ZnAl2O4 spinel (Fd-3m) by TPSSh → calculated min. direct gap 5.200 eV
ordered Cs1.5Li1.5Bi (R-3m) by GW (G0W0@PBEsol) → calculated min. direct gap 1.710 eV
wurtzite-stannite MgCu2SiSe4, +2.25% shear strain between [010] and [100] by DFT-HSE06 → calculated min. direct gap 2.108 eV
NaCaAs (F-43m) by MN15 → calculated min. direct gap 3.297 eV
8H-SiC (P63mc), -3% uniaxial strain along [1-100] by DFT-HSE06 → calculated min. direct gap 3.777 eV [measured: unstrained SiC (cubic, F-43m): smallest direct gap 6.0 eV (300 K)]
LiCaP (P-6m2) by DFT-PBEsol → calculated min. direct gap 1.272 eV
Zn3PI3 (Pm), -1.2% uniaxial strain along [100] by DFT-HSE06 → calculated min. direct gap 3.030 eV
NaCdPO4 (I-4), +3% biaxial strain in the (100) plane by DFT (LDA) → calculated min. direct gap 3.610 eV
Hf2PtS6 (P-3m1), -2% uniaxial strain along [11-20] by TASK → calculated min. direct gap 2.081 eV
cubic BN, +2.4% biaxial strain in the (110) plane, other dimensions held by DFT (LDA) → calculated min. direct gap 8.063 eV [measured: BN (hexagonal (layered), P63/mmc): smallest direct gap 6.42 eV (film, 300 K, photocurrent excitation spectroscopy)]
Cd4Zn3S6Se (R3m) by r²SCAN+D3(BJ) → calculated min. direct gap 1.236 eV
Li4CaBi2 (R-3m) by DFT-PBEsol → calculated min. direct gap 0.960 eV
BaPb3S4 (Cmmm), -1.6% uniaxial strain along [010] by EV93 → calculated min. direct gap 1.306 eV
CaSnF6 (P312), at 16 GPa by QSGW → calculated min. direct gap 11.92 eV
Bi2Si2O7 (C2/m) by B3PW91 → calculated min. direct gap 3.940 eV
KIrSe2 (R-3m) by DFT-HSE06 → calculated min. direct gap 2.150 eV, hole effective mass m_h* harmonically averaged over directions 0.897 m_e
InAl3P3Sb (Pmm2) by GW (G0W0@r²SCAN) → calculated min. direct gap 1.762 eV
InAuO2 (P63/mmc) by DFT-HSE06 → calculated min. direct gap 2.494 eV
Rb2ScCl5 (P4/mmm), on the lattice of Cs2ScCl5 by DFT-HSE06 → calculated min. direct gap 5.075 eV
Ga2O3 (R-3) by SCAN+rVV10 → calculated min. direct gap 3.630 eV [measured: Ga2O3 (β, C2/m): smallest direct gap 4.9 eV (ARPES)]
YLuO3 (Pnma), +4.5% biaxial strain in the (001) plane by DFT-HSE06 → calculated min. direct gap 5.672 eV
ilmenite ZnSnO3 by vdW-DF-cx → calculated min. direct gap 1.589 eV [measured: band gap 3.7 eV (powder, optical absorption)]
zinc-blende GaSb (F-43m), at 3 GPa by DFT (LDA) → calculated min. direct gap 0.433 eV [measured: GaSb (zinc blende, F-43m) at ambient pressure: band gap 0.73 eV (300 K, direct)]
HfZrS4 (P2/m), -2.4% biaxial strain in the (001) plane by r²SCANh → calculated min. direct gap 1.733 eV